First-principles data

- Cr₂NiO₇ (P2₁): r²SCAN+U+rVV10 calculated band gap 2.32 eV
- CaBe2Al2N4 (P4/m): DD-r²SCANH calculated band gap 4.86 eV
- TiTl₄O₄ (P4₂/n): DD-r²SCANH with spin-orbit coupling calculated band gap 2.98 eV
- Nb₂Sr₂O₇ (P2₁): r2SCAN calculated band gap 3.31 eV [experiment: Nb2Sr2O7 (layered perovskite, Cmc21): band gap = 4.0 eV]
- SrSbO3 (P21/c): HSE06 calculated band gap 2.08 eV
- Ba₄Sb₂O (Pcca): DD-r²SCANH with spin-orbit coupling calculated band gap 1.12 eV
- ZnCo₂Sc (Fm3̄m): r2SCAN calculated band gap 0.00 eV
- ordered Ga₁.₅Al₀.₅O₃ (R3̄): DD-r²SCANH with spin-orbit coupling calculated band gap 6.68 eV [experiment: Ga1.5Al0.5O3 (alloy, monoclinic beta, C2/m): band gap = 5.15 eV (film, XPS energy loss onset)]
- GaNdO₃ (Pnma), non-spin-polarized: r2SCAN (remark: 4f levels left out) calculated band gap 4.48 eV [experiment: GaNdO3 (Pnma): band gap = 3.8 eV (single crystal)]
- Hg₃Ba₅O (I4/mcm): HSE06 calculated band gap 0.00 eV
- Al3TeS2 (Cm): HSE06 calculated band gap 2.20 eV
- CsAlO2 (Fd-3m): r2SCAN calculated band gap 5.36 eV
- HgCu₂GeTeSe₃ (Cm): HSE06 calculated band gap 0.46 eV
- GaSc₃O₆ (R3̄): HSE06 calculated band gap 6.26 eV
- Pd₃Mg₂Y (Cmmm): r2SCAN calculated band gap 0.00 eV
- Mo₈Ni₇LiO₃₂ (C2): r2SCAN calculated band gap 0.00 eV
- V2Sb (I4/mmm), no spin: r2SCAN calculated band gap 0.00 eV
- Ni₄Cu₃NdO₁₂ (R3̄): r2SCAN (remark: 4f levels left out) calculated band gap 0.00 eV
- Cd₂PCl (Pna2₁): HSE06 calculated band gap 2.06 eV
- BeSi₃₀N₄₀ (Pm): HSE06 calculated band gap 4.03 eV
- K2SeO3 (P-3m1): r2SCAN calculated band gap 4.78 eV
- Cs2AlAsS (Pbam): HSE06+D3 calculated band gap 2.38 eV
- Cd₄Cs₅As₂Te₂I₃ (P4/mmm): HSE06 calculated band gap 2.12 eV
- AlSc (Pbam): r2SCAN calculated band gap 0.00 eV
- alpha-Bi₂O₃ (P2₁/c): r²SCAN+rVV10 calculated band gap 2.65 eV [experiment: band gap = 2.8 eV (α, monoclinic)]
- Ru₁₂Tl₁₂O₄₁ (I4̄m2): r2SCAN calculated band gap 0.00 eV
- chalcopyrite CuAlS2 (I-42d): r²SCANh calculated band gap 3.01 eV [experiment: band gap = 3.49 eV (chalcopyrite, direct)]
- ordered TlIn₀.₇₅Al₀.₂₅S₂ (Cc), start: r²SCAN: GW (G₀W₀@r²SCAN) calculated band gap 3.00 eV
- Al₂MgLi₂S₅ (P2₁): DD-r²SCANH calculated band gap 6.10 eV
- Bi₇MoO₃₂N₈ (Cm): HSE06 calculated band gap 1.30 eV
- NaGaO2 (Pnma): HSE06 calculated band gap 4.26 eV
- ordered Ba₂Ge₀.₅Si₀.₅As₄ (I4̄): HSE06 calculated band gap 1.16 eV